DFT results

Crystal & Space group & System & measured & Functional & Remark & Result \\
\hline
Sn2Si3C2Ge3 & C2 & In substituting for Sn, 1 in 6 & - & HSE06 & doubtful: it includes the strain energy of another functional's geometry & substitution energy 0.49 eV \\
SrVSbO$_6$ & Cm & - & - & HSE06 & doubtful & hole mass (harmonic mean over directions) 2.498 m_e \\
Zr$_7$C$_2$N$_5$ & P$\bar{1}$ & - & - & HSE06 & - & density of states within about 0.4 eV of the Fermi level 0.249 states/eV per atom \\
Zr$_2$W$_2$C$_3$ & R$\bar{3}$m & - & - & r2SCAN & - & formation energy -0.60 eV/atom \\
Zn$_2$NBr & Pna2$_1$ & (100) face, 15.5 Å film & bulk Zn2NBr (Pna21): band gap 3.28 eV & SOGGA & - & computed smallest direct gap 1.550 eV \\
ordered CaMg$_{1.5}$Zn$_{0.5}$ & P6$_3$/mmc & (10$\bar{1}$0) face, 15.9 Å film & - & PBEsol & - & density of states within about 0.2 eV of the Fermi level 0.678 states/eV per atom \\
PtAuBi2 & R-3m & (11-20) surface, 6.0 Å film & - & r2SCAN & - & surface energy 0.64 J/m2 \\
Ti$_{10}$PdSb$_5$ & C2 & neutral Ti antisite on the Sb site ($\mathrm{Ti_{Sb}}$) (next to 2 Pd and 8 Ti), 32-atom cell, from the pure elements & - & SevenNet-0 (machine-learned potential) & - & formation energy 1.27 eV \\
Mo$_6$AgSe$_8$ Chevrel phase & - & neutral vacant Se site ($\mathrm{Va_{Se}}$) (next to 4 Mo), 30-atom cell & - & HSE06 & - & density of states within about 0.4 eV of the Fermi level 0.358 states/eV per atom \\
chalcopyrite CuInSe2 & I-42d & Sc substituting for In, 1 in 8 & undoped CuInSe2 (I-42d): band gap 1.01 eV & HSE06 & - & computed widest gap near the Fermi level 1.078 eV; computed gap between filled and empty levels 1.078 eV \\
CaSn2Te3 & P-3m1 & - & - & HSE06 & - & computed band gap 0.95 eV \\
Y5SiSe5 & C2/m & (100) surface, 6.1 Å film & - & HSE06 & - & work function 3.49 eV \\
Al6BAs7 & R3m & Pb substituting for Al (site 2 of 6), 1 in 24 & - & r2SCAN & - & lattice constant a 3.955 Å; lattice constant c 68.15 Å; mean distance from the doped site to its 4 nearest neighbours 2.707 Å; change in volume per atom 1.496 % \\
V$_2$AlFe$_5$ & C222 & - & - & r2SCAN & doubtful & density of states within about 0.4 eV of the Fermi level 0.654 states/eV per atom; spin polarisation near the Fermi level -47.99 %; largest spin moment on one atom 2.551 μB \\
Cs$_2$NaAsBr$_6$ & Fm$\bar{3}$m & neutral vacant Cs site ($\mathrm{Va_{Cs}}$), 30-atom cell, from the pure elements & - & PBEsol+D3(BJ) & doubtful: it includes the strain energy of another functional's geometry & formation energy 6.04 eV \\
KErTe$_2$ & R$\bar{3}$m & - & - & LDA+U+SOC & doubtful: the run may have ended in a false, metastable or unconverged electronic or spin state & computed band gap 0.00 eV \\